Q: What does r2SCAN meta-GGA give for trigonal MnAgTeO$_6$ in P-31c, #163?
A: The net magnetic moment μ is 0.22 μB/atom.

Task: estimate the r2SCAN+U result for triclinic AlNi$_2$Mg$_3$Li$_2$O$_8$ in P-1, #2.
Answer: shear modulus G 114 GPa and Young's modulus E 278 GPa

Q: What does r2SCAN meta-GGA give for tetragonal AlAg$_2$Zr$_2$ in P4mm, #99?
A: The ρ is 7.35 g/cc, the energy relative to competing phases is 68 meV atom⁻¹, the atomisation energy per atom is 4.35 eV atom⁻¹ and the total DOS at the Fermi energy is 0.66 per eV per atom.

Task: estimate the r2SCAN meta-GGA result for trigonal ThScCsBTe$_2$ in P3m1, #156.
Answer: ρ 6.06 g/cc, energy relative to competing phases 310 meV atom⁻¹ and atomisation energy per atom 4.45 eV atom⁻¹

Q: What does r2SCAN meta-GGA give for omeiite (OsAs$_2$) in Pnnm, #58?
A: The formation enthalpy is -0.29 eV atom⁻¹.

Task: estimate the r2SCAN+rVV10 result for cubic Nd$_3$SbTe$_3$ in P2$_1$3, #198.
Answer: K$_0$ 59 GPa

Q: What does r2SCAN meta-GGA give for cubic Pt$_3$CaO$_4$ in Pm-3n, #223?
A: The formation enthalpy is -1.24 eV atom⁻¹.

Task: estimate the r2SCAN+rVV10 result for rhombohedral Sc$_{15}$Rb$_7$S$_{18}$ in R-3, #148.
Answer: mean atomic volume 29.1 Å^3/atom

Task: estimate the r2SCAN meta-GGA result for monoclinic Pd$_5$B$_2$ in C2/c, #15.
Answer: ρ 10.56 g/cc, energy relative to competing phases 8 meV atom⁻¹, atomisation energy per atom 4.95 eV atom⁻¹ and total DOS at the Fermi energy 0.31 per eV per atom
Experimentally, it has a density of 10.684 g/cm³ (X-ray).

Task: estimate the HSE06 hybrid DFT result for o-Zr$_3$N$_4$.
Answer: calculated band gap E$_g$ 0.64 eV
As measured, it has a band gap of 1.8 eV (optical absorption).

Task: estimate the r2SCAN meta-GGA result for monoclinic TaMgYCaO$_6$ in Pc, #7.
Answer: K$_0$ 161 GPa

Task: estimate the r2SCAN+rVV10 result for trigonal Bi$_2$VSbO$_{14}$Se$_2$ in P-31c, #163.
Answer: mean atomic volume 14.4 Å^3/atom